## LaNi2O4 (space group I41/a), neutral La vacancy, 28-atom cell
DFT-PBEsol results
density of states within about 0.4 eV of the Fermi level: 0.624 states/eV per atom
spin polarisation near the Fermi level: -63.22 %
net spin moment of the cell: 7 μB
largest spin moment on one atom: 0.620 μB

## gadolinium scandate (GdScO3) (space group P21/m)
rigid-ion Morse (force field) results
volume: 14.3 Å³/atom
measured: GdScO3 (Pnma): volume 12.47 Å³/atom (diffraction)

## Al2CoHf (001) surface (space group Cmcm), slab thickness = 16.5 Å
HISS results
density of states within about 0.2 eV of the Fermi level: 0.240 states/eV per atom

## CoRh (001) surface (space group P2/m), slab thickness = 12.6 Å
DFT (LDA) results
net moment: 0.96 μB/atom

## As3Cd2Cs4Mg2Sb (space group Fmm2)
DFT-PBEsol results
mean electron mass: 0.16 m_e

## MgSr5, (10-10)-oriented slab, thickness ≈ 12 Å, indexed as {11-20} in the underlying hexagonal cell, Cd substituted for the outermost Sr
DFT-PBEsol results
remark: doubtful
density of states within about 0.2 eV of the Fermi level: 1.111 states/eV per atom

## AsGa4InP4 (space group Cm)
DFT-PBEsol results
mean electron mass: 0.08 m_e

## S2TaTe2Zr (space group P3m1), V(Te) (q = 0) defect (next to 3 Ta), 24-atom supercell, referenced to the pure elements
DFT-r2SCAN results
remark: doubtful: it includes the strain energy of another functional's geometry
defect formation energy: 1.38 eV